| Formula | Symmetry | System | Functional | Remark | ω_max(Γ) [cm⁻¹] | experiment |
|---|---|---|---|---|---|---|
| LuMnNO | P4/mmm | - | DFT-PBEsol | not the ground state; without LO-TO splitting | 536 | - |
| Pb3CdSe4 | C2/m | -1.5% biaxial strain in the (010) plane | DFT-r2SCAN | without LO-TO splitting | 157 | - |
| 9R-barium metasilicate | - | -1.5% uniaxial strain along [1-100] | DFT-PBEsol | without LO-TO splitting | 798 | - |
| RbLiO2 | P63/mmc | - | DFT-r2SCAN | without LO-TO splitting | 884 | - |
| Sn2MgO2Cl2 | C2/m | - | r²SCAN+rVV10 | without LO-TO splitting | 497 | - |
| TiMoGeC3 | P3m1 | -0.8% biaxial strain in the (0001) plane | DFT-r2SCAN | without LO-TO splitting | 778 | - |
| LaNbS4 | I41/a | - | DFT-r2SCAN | without LO-TO splitting | 423 | - |
| bismuth stannate (Bi2Sn2O7) | #12 | - | DFT-PBEsol | without LO-TO splitting | 812 | - |
| TiCu5 | #216 | - | DFT-PBEsol | without LO-TO splitting | 402 | - |
| NbW3 | Fm-3m | - | DFT (LDA) | without LO-TO splitting | 247 | - |
| Be2Cd2STe3 | #25 | - | DFT-r2SCAN | without LO-TO splitting | 490 | - |
| alpha-quartz germanium dioxide | #152 | -3% biaxial strain in the (0001) plane | r²SCAN+D3(BJ) | without LO-TO splitting | 937 | unstrained GeO2 (P3121): highest zone-centre phonon = 960 cm⁻¹ (Raman) |
| BaO3 | Aea2 | - | DFT-r2SCAN | without LO-TO splitting | 916 | - |
| In3Al2As3P2 | #160 | - | DFT-r2SCAN | without LO-TO splitting | 427 | - |
| Mg2Hg2ZnS5 | #160 | - | DFT-r2SCAN | without LO-TO splitting | 390 | - |
| AuGaTe2 | #122 | +2.4% uniaxial strain along [110] | DFT-PBEsol | without LO-TO splitting | 195 | - |